Computed values

Experimentally, Cr3Ir (Pm-3n) has a Debye temperature of 449 K (calorimetric, specific heat). We ran PBEsol on A15 Cr3Ir and found that its speed of sound for longitudinal waves is 6.22 km/s, its transverse speed of sound is 3.15 km/s and its Debye temperature is 456 K.

In the lab, V2CAs (P63/mmc) shows a Debye temperature of 444 K (211 MAX phase, calorimetric). When V2CAs [P63/mmc] is calculated with vdW-DF2, the speed of sound for longitudinal waves is 6.87 km/s, the transverse speed of sound is 3.93 km/s and the Debye temperature is 554 K.

We ran revPBE on 1T-NiTe2 [P-3m1] and found that its speed of sound for longitudinal waves is 2.88 km/s, its transverse speed of sound is 1.53 km/s and its Debye temperature is 161 K.

When Co3Sn2S2 [R-3m] is calculated with vdW-DF3-opt2, the speed of sound for longitudinal waves is 5.12 km/s, the transverse speed of sound is 2.88 km/s and the Debye temperature is 382 K.

In the lab, YbB6 (Pm-3m) shows a Debye temperature of 274 K. We ran LDA on YbB6 [Pm-3m] and found that its speed of sound for longitudinal waves is 6.86 km/s, its transverse speed of sound is 3.75 km/s and its Debye temperature is 524 K.

Experiment gives ZrCoSb (F-43m) a longitudinal speed of sound of 5.488 km/s (half-Heusler, ceramic), a transverse speed of sound of 3.144 km/s (half-Heusler, ceramic) and a Debye temperature of 399 K (from elastic constants, from measured speeds of sound). We ran MS2 on half-Heusler ZrCoSb [F-43m] and found that its speed of sound for longitudinal waves is 5.68 km/s, its transverse speed of sound is 3.27 km/s and its Debye temperature is 409 K.

We ran r²SCAN on kagome Fe3Sn2 and found that its speed of sound for longitudinal waves is 4.11 km/s, its transverse speed of sound is 2.30 km/s and its Debye temperature is 293 K.

We ran r2SCAN+D4 on Na2Ti2As2O [I4/mmm] and found that its speed of sound for longitudinal waves is 5.52 km/s, its transverse speed of sound is 3.18 km/s and its Debye temperature is 393 K.

Experimentally, BaSnO3 (Pm-3m) has a longitudinal speed of sound of 6373 m/s (cubic, ceramic, about 95% dense, ultrasonic pulse-echo), a transverse speed of sound of 3814 m/s (cubic, ceramic, ultrasonic pulse-echo) and a Debye temperature of 522 K (cubic, ceramic, from elastic constants, about 95% dense, ultrasonic pulse-echo). We ran PBE+D3 on cubic barium stannate [Pm-3m] and found that its speed of sound for longitudinal waves is 6.14 km/s, its transverse speed of sound is 3.63 km/s and its Debye temperature is 494 K.

Experimentally, RbBi2 (Fd-3m) has a Debye temperature of 127 K (single crystal, calorimetric, low-temperature specific heat). We ran revTPSS on C15 RbBi2 and found that its speed of sound for longitudinal waves is 2.47 km/s, its transverse speed of sound is 1.21 km/s and its Debye temperature is 122 K.

In the lab, Tl2Ba2CaCu2O8 (I4/mmm) shows a Debye temperature of 255 K (calorimetric, low-temperature limit). When Tl-2212 (Tl-2212) is calculated with vdW-DF3-opt2, the speed of sound for longitudinal waves is 4.63 km/s, the transverse speed of sound is 2.56 km/s and the Debye temperature is 345 K.

We ran r2SCAN+U on trirutile-type nickel tantalate and found that its speed of sound for longitudinal waves is 6.33 km/s, its transverse speed of sound is 3.37 km/s and its Debye temperature is 488 K.

When orthorhombic samarium chromite is calculated with r2SCAN+D4, the speed of sound for longitudinal waves is 6.78 km/s, the transverse speed of sound is 3.71 km/s and the Debye temperature is 549 K.

When spinel CuRh2S4 [Fd-3m] is calculated with rVV10, the speed of sound for longitudinal waves is 5.31 km/s, the transverse speed of sound is 2.48 km/s and the Debye temperature is 320 K.

In experiments on V4O7 (P-1), the Debye temperature is 729 K. When V4O7 (tetravanadium heptoxide) [P-1] is calculated with r2SCAN+D3, the speed of sound for longitudinal waves is 8.39 km/s, the transverse speed of sound is 4.30 km/s and the Debye temperature is 664 K.

We ran vdW-DF2 on LiSn2As2 [R-3m] and found that its speed of sound for longitudinal waves is 2.77 km/s, its transverse speed of sound is 1.30 km/s and its Debye temperature is 108 K.

We ran optB88-vdW on B2 TmCd and found that its speed of sound for longitudinal waves is 3.29 km/s, its transverse speed of sound is 1.72 km/s and its Debye temperature is 191 K.

Experiment gives B6P (R-3m) a Debye temperature of 1160 K (boron carbide type, from elastic constants, sound velocities). We ran BEEF-vdW on B6P (boron subphosphide) [R-3m] and found that its speed of sound for longitudinal waves is 13.3 km/s, its transverse speed of sound is 8.65 km/s and its Debye temperature is 1368 K.

In experiments on Nb3Ir (Pm-3n), the Debye temperature is 377 K (calorimetric, specific heat). When A15 Nb3Ir is calculated with AM05, the speed of sound for longitudinal waves is 5.74 km/s, the transverse speed of sound is 3.06 km/s and the Debye temperature is 396 K.

In experiments on PrNi5 (P6/mmm), the Debye temperature is 230 K (hexagonal). We ran r2SCAN+D4 on PrNi5 [P6/mmm] and found that its speed of sound for longitudinal waves is 5.34 km/s, its transverse speed of sound is 2.82 km/s and its Debye temperature is 391 K.

Experiment gives Al (Fm-3m) a longitudinal speed of sound of 6.42 km/s (298 K, rolled), a transverse speed of sound of 3100 m/s (fcc, 293 K) and a Debye temperature of 385 K (calorimetric). We ran OFR2 on Al (aluminum) [Fm-3m] and found that its speed of sound for longitudinal waves is 7.15 km/s, its transverse speed of sound is 3.80 km/s and its Debye temperature is 502 K.

In experiments on Hf (P63/mmc), the longitudinal speed of sound is 3.671 km/s, the transverse speed of sound is 2 km/s (hcp) and the Debye temperature is 252 K (99.96% purity). When hcp hafnium [P63/mmc] is calculated with r2SCAN+rVV10, the speed of sound for longitudinal waves is 3.83 km/s, the transverse speed of sound is 2.16 km/s and the Debye temperature is 255 K.

Experimentally, LaTe3 (Cmcm) has a Debye temperature of 180 K (from the low-temperature heat capacity, on a single crystal). When LaTe3 (lanthanum tritelluride) [Cmcm] is calculated with r2SCAN+D4, the speed of sound for longitudinal waves is 3.22 km/s, the transverse speed of sound is 1.82 km/s and the Debye temperature is 179 K.

When HgCr2Se4 (Fd-3m) is measured, the Debye temperature is 540 K (spinel, high temperature range). We ran rev-vdW-DF2 on spinel mercury chromium selenide and found that its speed of sound for longitudinal waves is 3.90 km/s, its transverse speed of sound is 1.86 km/s and its Debye temperature is 219 K.

In the lab, Lu (P63/mmc) shows a longitudinal speed of sound of 2.765 km/s (293 K), a transverse speed of sound of 1.574 km/s (293 K) and a Debye temperature of 159 K (293 K, calorimetric). We ran LDA on Lu [P63/mmc] and found that its speed of sound for longitudinal waves is 3.08 km/s, its transverse speed of sound is 1.84 km/s and its Debye temperature is 205 K.

As measured, Os (P63/mmc) has a longitudinal speed of sound of 5750 m/s (polycrystal, 293 K), a transverse speed of sound of 3340 m/s (hcp) and a Debye temperature of 500 K (compiled low-temperature limit). When hcp osmium is calculated with vdW-DF-cx, the speed of sound for longitudinal waves is 5.95 km/s, the transverse speed of sound is 3.51 km/s and the Debye temperature is 480 K.

Experiment gives Zr5Si3 (P63/mcm) a Debye temperature of 434 K (calorimetric, low-temperature specific heat). We ran revPBE+D3 on D88 Zr5Si3 and found that its speed of sound for longitudinal waves is 6.62 km/s, its transverse speed of sound is 3.94 km/s and its Debye temperature is 492 K.

As measured, PtHg (tetragonal, P4/mmm) has a Debye temperature of 206 K (from recoil-free fraction, in two-phase PtHg/Hg2Pt sample, 199Hg Mössbauer spectroscopy). We ran PBE on L10 PtHg and found that its speed of sound for longitudinal waves is 3.26 km/s, its transverse speed of sound is 1.38 km/s and its Debye temperature is 176 K.

When CsBi2 (Fd-3m) is measured, the Debye temperature is 123 K (single crystal, calorimetric, low-temperature specific heat). When Laves phase CsBi2 [Fd-3m] is calculated with revPBE, the speed of sound for longitudinal waves is 2.20 km/s, the transverse speed of sound is 1.12 km/s and the Debye temperature is 108 K.

Measurements on LaOs4Sb12 (Im-3) find a Debye temperature of 270 K (single crystal, calorimetric, relaxation calorimetry). We ran PBE+D3 on LaOs4Sb12 [Im-3] and found that its speed of sound for longitudinal waves is 4.40 km/s, its transverse speed of sound is 2.43 km/s and its Debye temperature is 278 K.

In experiments on Mg2Si (Fm-3m), the Debye temperature is 578 K (from elastic constants, from measured elastic constants). When Mg2Si (magnesium silicide) [Fm-3m] is calculated with vdW-DF-cx, the speed of sound for longitudinal waves is 7.63 km/s, the transverse speed of sound is 4.82 km/s and the Debye temperature is 569 K.

Experimentally, Re (P63/mmc) has a longitudinal speed of sound of 5.3 km/s, a transverse speed of sound of 2930 m/s (hcp) and a Debye temperature of 430 K (calorimetric, low-temperature limit). When hcp Re [P63/mmc] is calculated with r²SCAN, the speed of sound for longitudinal waves is 5.48 km/s, the transverse speed of sound is 2.94 km/s and the Debye temperature is 398 K.